Crystal	Symmetry	Case	Theory	Remark	Result	lab value
WC-type tantalum monoarsenide	-	wavelength: 1240, thickness: 10	r2SCAN+rVV10, for the best-conducting or the mean polarisation	above a zero of ε1 at 0.33 eV that is too damped to count	energy of the lowest-lying plasmon mode for the most conducting or the mean polarization 21.19 eV	-
Cs3AsTe3	P21/m	-	HSE06	-	theoretical minimum direct energy gap 1.42 eV	-
ZnGa2GeP4	I-42m	temperature: 300	r2SCAN	-	lattice thermal conductivity along the most conductive direction at 300 K (BTE, r2SCAN) 57.10 W/m-K; directionally averaged lattice thermal conductivity κ_l at 300 K for a monoisotopic composition (Peierls–Boltzmann equation, r2SCAN) 61.08 W/m-K; τ_4ph⁻¹/τ_tot⁻¹ for heat-carrying modes (r2SCAN-BTE, T = 300 K) 9.8 %; phonon mean free path at 50% cumulative lattice thermal conductivity at 300 K (BTE, r2SCAN) 607.1 nm; a-axis lattice thermal conductivity at 300 K (r2SCAN, phonon BTE) 55.73 W/m-K; r2SCAN lattice thermal conductivity κ_L in the b direction at 300 K from the phonon Boltzmann equation 55.73 W/m-K	-
AlRe3O12	R3	-	r2SCANh, of the electrons alone, at long wavelengths	-	linear birefringence 0.031; refractive index (RI) 1.574	-
delafossite copper(I) gallium oxide	R3̄m, #166	-	r2SCAN+D4	-	K_0 179 GPa	bulk modulus = 202 GPa (delafossite, powder)
orthorhombic Fe₂Ga₃N₅	Cmc2₁, #36	-	r2SCAN	-	calculated density 5.74 g cm⁻³; decomposition energy ΔE_d (compound minus competing phases) 30 meV atom⁻¹; cohesive energy per atom 4.60 eV per atom	-
orthorhombic BeP₂Si	Pna2₁, #33	-	HISS	-	theoretical HISS band gap 2.21 eV; theoretical difference between the lowest direct and fundamental band gaps (E_dir − E_g) in HISS 0.20 eV	-
YPtSbO6	P312	-	a learned potential, at 300 K with vibrations, on a structure that the potential relaxed and DFT didn't	-	finite-temperature volume V at 300 K (MLIP, vibrations included) 12.60 A^3/atom	-
hexagonal MgTe (magnesium telluride)	P6₄22, #181	-	r2SCAN+rVV10	-	ΔE_f -0.9 eV per atom	MgTe (phase not stated): formation enthalpy = -50 kcal/mol (298 K)
(103)-oriented orthorhombic As₂CuLuZn surface	Pnma, #62	-	r2SCAN	-	electron work function 4.1 eV	-
(0001)-oriented trigonal AlB₈O₃Sc₆ surface	P3̄m1, #164	-	r2SCAN	-	surface energy 1.6 J m⁻²	-
Na6Cu3Ti2GeO12	P-1	-	r2SCAN+U	-	atomic volume 11 A^3/atom	-
cubic Hg₃Sb₄Sr₃	I4̄3d, #220	temperature: 300	PBEsol	-	four-phonon scattering fraction for heat-carrying phonons at 300 K (BTE, PBEsol) 10.7 %; MFP above which phonons contribute half of κ_L at 300 K from the Boltzmann transport equation with PBEsol 24.3 nm	-
rhombohedral AsBr₂Y₂	R3̄m, #166	-	vdW-DF3-opt2	-	atomic volume 27 A^3/atom	-
tetragonal FeO₂Zn	P4̄m2, #115	temperature: 300	r2SCAN+U	without scattering by spins	largest eigenvalue of κ_lat (r2SCAN+U, phonon BTE, T = 300 K) 10.58 W/m-K; orientation-averaged κ_ph at 300 K with all elements monoisotopic (Boltzmann transport, r2SCAN with a Hubbard U correction) 9.52 W/m-K; κ_ph,a (300 K, r2SCAN+U BTE) 10.58 W/m-K; b-axis κ_L at 300 K from the phonon BTE with r2SCAN+U 10.58 W/m-K; κ_L along c at 300 K (r2SCAN+U, phonon BTE) 7.01 W/m-K	-
cubic Cr₅CuS₈	F4̄3m, #216	-	r2SCAN	-	atomic volume 18 A^3/atom	-